Computed values

According to PET-MAD-S 1.6 (machine-learned potential), monoclinic HfTiNb₂N₄ (P2/m) (+0.75% equibiaxial strain in (001)) has a strain-induced change in total energy of 1.146 meV per atom and a mean in-plane stress σ∥ (positive = tensile) of 2.292 GPa. According to DFT (PBEsol), rhombohedral Ga₂AlBSb₄ (R3m) has a calculated bandgap energy of 0.00 eV. According to DFT (PBE), cubic Zr₆Ir₇Ni₈Al₈ (Fm3̄m) has a maximum site-projected spin moment of 0.000 μ_B. At the r2SCAN meta-GGA level, trigonal Ti₃Mo₂Cu₅ (P3m1) (at a pressure of 5 GPa) shows a mean atomic volume of 13.7 A^3/atom. At the SCAN level, Cu3As (Pm-3m) shows a mean density of states in a window of roughly ±0.2 eV centred on EF of 0.271 states/eV per atom. At the r2SCAN meta-GGA level, rhombohedral NaLiNb₂O₆ (R3) shows a lattice constant a of 5.327 angstrom, a unit-cell parameter c of 13.87 angstrom, a density of 4.555 g/cm^3 and a ⟨dNN⟩ of 1.951 angstrom. According to DFT (PBEsol), tetragonal Ba₄Zr₂SnPbO₁₂ (I4/mmm) (+3.38% [110]/[001] shear strain) has a ⟨dNN⟩ of 2.240 angstrom, a shortest Ba–neighbor distance in the first coordination shell of 2.900 angstrom and a distance from Ba to its farthest first-shell neighbor of 3.012 angstrom. According to DFT (PBE), cubic Hf₄Co₇Ge₆ (Im3̄m) (+2.4% equibiaxial strain in (110)) (remark: doubtful: the average over energy may be far from the value at the Fermi level itself, and can even change the other way) has a mean density of states in a window of roughly ±0.4 eV centred on EF of 0.479 states/eV per atom. At the r2SCAN meta-GGA level, tetragonal ordered Sn₀.₂Si₀.₈C (I4̄m2) (remark: doubtful) shows a hole eff. mass (directional harmonic avg.) of 0.515 m0. According to PET-MAD-S 1.6 (machine-learned potential), a sheet of ordered Hf₀.₅Zr₀.₅Se₂ (uniaxial Δa/a0 = +2%, with a the shortest lattice vector) has a lowest ω_opt(Γ) (< 0 if imaginary) of 55.92 cm⁻¹. According to GW (G0W0@PBE), Cd2SSe (P3m1) (-4.5% biaxial strain in the (0001) plane) has a calculated smallest direct gap of 1.289 eV. According to DFT (PBEsol), trigonal MgCd₃S₂Se₂ (P3m1) (remark: doubtful: it includes the strain energy of another functional's geometry) has a formation energy of -0.74 eV atom⁻¹. According to optB88-vdW, rhombohedral RuMn₃Se₈ (R3̄) has a mean density of states in a window of roughly ±0.4 eV centred on EF of 0.501 states/eV per atom, a spin polarization P close to the Fermi level of -85.67 % and a maximum site-projected spin moment of 1.178 μ_B. According to GFN1-xTB (tight binding), rhombohedral ordered Ge₀.₂₅Si₀.₇₅C (R3m) (remark: doubtful: it relaxed to a cell whose proportions differ from the given one's by over 8%) has a calculated bandgap energy of 0.00 eV. At the DFT (PBE) level, VTa (P-3m1) shows a formation energy of 0.35 eV atom⁻¹. Experiment gives Si (phase not stated) a smallest direct gap of 3.4 eV (4.2 K, at Γ point). At the TPSS level, 4H-Si (P63/mmc) shows a calculated smallest direct gap of 1.427 eV. According to DFT (PBEsol), tetragonal La₂NiSiO₆ (P4/mmm) has a formation energy of -2.78 eV atom⁻¹. At the r2SCAN meta-GGA level, tetragonal Hf₂ZrSiO₈ (I4̄m2) (under biaxial strain of +1.5% in the (001) plane, other dimensions fixed) shows a hole eff. mass (directional harmonic avg.) of 3.223 m0, a strain-induced change in total energy of 6.994 meV per atom and a mean in-plane stress σ∥ (positive = tensile) of 6.606 GPa. According to r2SCAN meta-GGA, rhombohedral ordered Mg₀.₅Hg₀.₅S (R3m) (-3% equibiaxial strain in (0001)) (remark: without LO-TO splitting) has a highest-frequency Γ mode without LO–TO splitting of 351 cm⁻¹. According to HSE06@PBE, triclinic Se₅S (P1) has a calculated smallest direct gap of 1.970 eV. Experimentally, unstrained SiS2 (I-42d) has a volume of 21.34 Å³/atom (diffraction). According to r2SCAN meta-GGA, tetragonal SiS₂ (-1.5% axial strain in the [100] direction) has a mean atomic volume of 22.1 A^3/atom. According to rVV10, orthorhombic VOCl (Pmmn) (+1.5% equibiaxial strain in (001)) has a lowest ω_opt(Γ) (< 0 if imaginary) of -178.2 cm⁻¹. According to DFT (PBE), Ga4AlAs4Sb (Imm2) (-1.2% uniaxial strain along [001]) has a mean atomic volume of 24.8 A^3/atom. According to DFT (PBE), rhombohedral RuNiSi₄ (R3̄m) (using the RuIrSi₄ cell parameters) has a mean density of states in a window of roughly ±0.2 eV centred on EF of 0.453 states/eV per atom.